Computed values

According to evGW@r2SCAN, TiSn2S3Se3 (P3m1) has a calculated minimum direct energy gap of 1.665 eV. At the HSE06 level, LiCuAl₂Se₄ (I-42m, No. 121) shows a calculated minimum direct energy gap of 2.555 eV. At the HSE06 level, MgAl2SnO6 (R3) shows a calculated minimum direct energy gap of 5.226 eV. According to HSE06, CsLuO₂ (P6₃/mmc, No. 194) (at the lattice parameters of RbLuO₂) has a calculated minimum direct energy gap of 4.491 eV. At the TASK level, ordered ZnSe₀.₁₂₅Te₀.₈₇₅ (P3m1, No. 156) ((10-10) plane strained biaxially by -2%) shows a calculated minimum direct energy gap of 1.868 eV. According to DD-RSH-CAM, ordered Ga₀.₅Al₀.₅N (Pmc2₁, No. 26) ((001) plane strained biaxially by -2%) has a calculated minimum direct energy gap of 5.135 eV. At the HSE06 level, HfRhAs (F-43m, No. 216) (at the lattice parameters of TiRhAs) shows a calculated minimum direct energy gap of 1.865 eV. At the PBEsol level, LaLuCu2O2Se2 (P4mm) (-1% biaxial strain in the (100) plane) shows a calculated minimum direct energy gap of 1.066 eV. According to DD-r2SCANH, TiOsTe (F-43m, No. 216) has a calculated minimum direct energy gap of 1.089 eV. At the M06-SX level, Ca₂Zn₃SSe₄ (R3m, No. 160) shows a calculated minimum direct energy gap of 2.530 eV. According to HISS, TlHfS₂Cl (P2₁/m, No. 11) (+3% [010] uniaxial strain) has a calculated minimum direct energy gap of 2.624 eV. At the PBEsol level, silicon(IV) oxide (P1, No. 1) shows a calculated minimum direct energy gap of 5.734 eV. Experimentally, SiO2 (P42/mnm) has an optical gap of 8.75 eV (single crystal, 290 K, optical absorption threshold). At the DD-r2SCANH level, MgYScHfO₆ (R3, No. 146) shows a calculated minimum direct energy gap of 7.481 eV. At the PBEsol0 level, Ag₂PbSnS₂Se₂ (C2, No. 5) shows a calculated minimum direct energy gap of 2.266 eV. According to HSE06, Sr₃S₂Te (P-3m1, No. 164) has a calculated minimum direct energy gap of 3.020 eV. According to AM05, Ag2H6As2IBr (Pm) has a calculated minimum direct energy gap of 1.999 eV. At the GW (G0W0@HSE06) level, RbSc₂Cl₇ (Cmmm, No. 65) (+3% biaxial strain parallel to (001), zero out-of-plane strain) shows a calculated minimum direct energy gap of 5.514 eV. At the r2SCANh level, 2H-SnS2 (P-3m1) (+0.8% biaxial strain in the (10-10) plane) shows a calculated minimum direct energy gap of 2.829 eV. When unstrained SnS2 (CdI2 type (C6), P-3m1) is measured, the smallest direct gap is 2.88 eV (direct transition, optical absorption). At the HSE12s level, magnesium carbodiimide (R-3m, No. 166) ((11-20) plane strained biaxially by -0.5%) shows a calculated minimum direct energy gap of 5.933 eV. At the DD-r2SCANH level, YAgS₂ (P2₁2₁2₁, No. 19) shows a calculated minimum direct energy gap of 2.844 eV. At the MS0 level, silver zinc phosphate (I-4, No. 82) shows a calculated minimum direct energy gap of 2.630 eV. At the r2SCANh level, Cd₃Mg₂STe₄ (R3m, No. 160) shows a calculated minimum direct energy gap of 1.426 eV. According to DD-PBE0+SOC, BaCaIn2Al2Te8 (P422) (-3% biaxial strain in the (001) plane, other dimensions held) has a calculated minimum direct energy gap of 1.397 eV. At the r2SCAN level, Ga₃AlPAs₃ (R3m, No. 160) (at the lattice parameters of In₃AlPAs₃) shows a calculated minimum direct energy gap of 0.205 eV.